Computed values

At the r2SCAN level, ScNb2B4 [Immm] shows a heat of formation of -0.88 eV per atom. According to vdW-DF3-opt2, h-BN (+3% shear strain between [1-100] and [0001]) (remark: doubtful: the differences between the cells may be largely numerical noise or rounding; without LO-TO splitting) has a highest Γ-point phonon frequency of 1348 1/cm. In the lab, unstrained BN (hexagonal, AA' stacking, P63/mmc) shows a highest zone-centre phonon of 1366 cm⁻¹ (Raman spectroscopy).